DFT results

PBE predicts that NdTiO2S (space group P4/mmm) has a magnetic moment of 0.71 μ_B/atom.
PBEsol gives the iron cobalt boride Fe3CoB4 (space group #6) (uniaxial [010] strain of -3.6%) a magnetic moment of 0.43 μ_B/atom.
PBE predicts that HfTi2VO8 (space group P2) (-1% uniaxial strain along [010]) has a magnetic moment of 0.08 μ_B/atom.
LDA+U gives the scandium ruthenium aluminum oxide Sc2RuAlO6 (space group #87) a magnetic moment of 0.10 μ_B/atom.
PBE gives MnFePtPd9 intermetallic (space group #156) (lattice parameters set to MnFePtNi9 values) a magnetic moment of 0.71 μ_B/atom.
PBE gives the lead niobium titanium oxide Pb2NbTiO6 (space group #123) a magnetic moment of 0.01 μ_B/atom.
r²SCAN gives PdPt2Ni9 intermetallic (space group #123) a magnetic moment of 0.69 μ_B/atom.
PBEsol gives the nickel aluminum fluoride NiAlF5 (space group #12) a magnetic moment of 0.00 μ_B/atom.
PBE predicts that cubic BaFeO3 (space group #221) (AFM, alternating (111) planes) has a magnetic moment of 0.00 μ_B/atom. Experiment gives BaFeO3 (cubic perovskite, Pm-3m) a saturation moment per atom of 0.7 μB (powder, in a saturating field, magnetisation).
LDA (VWN) gives Ce2YScO6 (space group P3m1) (at 8 GPa) a magnetic moment of 0.20 μ_B/atom.
r²SCAN gives the manganese aluminum boride Mn3AlB (space group #221) (at 10 GPa) a magnetic moment of 1.71 μ_B/atom.
r²SCAN gives groutite (HMnO2) (Pmc2₁ symmetry before relaxation) (remark: not the ground state) a magnetic moment of 1.00 μ_B/atom.
revTPSS gives Pd3Co3Si2Ge (space group #6) a magnetic moment of 0.27 μ_B/atom.
PBE gives MgMn2Ga7Sn2 intermetallic (space group #15) a magnetic moment of 0.00 μ_B/atom.
r²SCAN predicts that B27 iron monoboride (ferromagnetically ordered) has a magnetic moment of 0.98 μ_B/atom. As measured, FeB (FeB type, Pnma) has a saturation moment per atom of 0.56 μB (bulk magnetic measurements).
PBEsol predicts that MnCo4Ni3 (space group P-4m2) (-3% biaxial strain in the (100) plane) has a magnetic moment of 1.36 μ_B/atom.
r²SCAN predicts that the hafnium cobalt nickel silicide HfCoNiSi2 (space group #119) has a magnetic moment of 0.22 μ_B/atom.
LDA gives the gold vanadium oxide AuVO2 (space group #166) (remark: doubtful: it relaxed to a cell whose proportions differ from the given one's by over 8%) a magnetic moment of 0.15 μ_B/atom.
PBE+U gives the strontium titanium manganese oxide SrTi2Mn2O9 (space group #59) a magnetic moment of 0.43 μ_B/atom.
PBE predicts that NiI2 (space group C2/m) (-2.4% uniaxial strain along [100], other dimensions held) has a magnetic moment of 0.00 μ_B/atom.
PBE predicts that FeCo2NiB4 (space group Pm) (-4.5% biaxial strain in the (100) plane) has a magnetic moment of 0.02 μ_B/atom.
LDA gives the tungsten rhenium sulfide WReS4 (space group #187) (at 6 GPa) a magnetic moment of 0.00 μ_B/atom.
r²SCAN predicts that L21 MnNi2Si has a magnetic moment of 1.05 μ_B/atom.
PBE+U predicts that Eu3Ti2O7 (space group I4/mmm) has a magnetic moment of 1.75 μ_B/atom.
PBE gives TaCrC2 (space group R-3m) a magnetic moment of 0.43 μ_B/atom.
PBEsol gives MoCoNi2 intermetallic (space group #47) (remark: not the ground state) a magnetic moment of 0.00 μ_B/atom.
PBE gives the lanthanum nickel sulfide La2NiS4 (space group #139) (-3% axial strain along [001] at fixed cross-section) a magnetic moment of 0.15 μ_B/atom.
PBEsol gives Sr2Cu3O4Br2 (space group #139) (remark: doubtful) a magnetic moment of 0.07 μ_B/atom.
PBE+U gives the vanadium aluminum fluoride VAl2F9 (space group #63) a magnetic moment of 0.00 μ_B/atom.
PBE gives Ru3Ni3P4 (space group Pmm2) (+1.6% uniaxial strain along [001], other dimensions held) a magnetic moment of 0.01 μ_B/atom.
LDA predicts that the zirconium chromium nitride ZrCrN2 (space group #123) (+0.75% (001) biaxial strain) has a magnetic moment of 0.72 μ_B/atom.
PBE+U predicts that the potassium sodium iron fluoride KNaFeF5 (space group #12) has a magnetic moment of 0.00 μ_B/atom.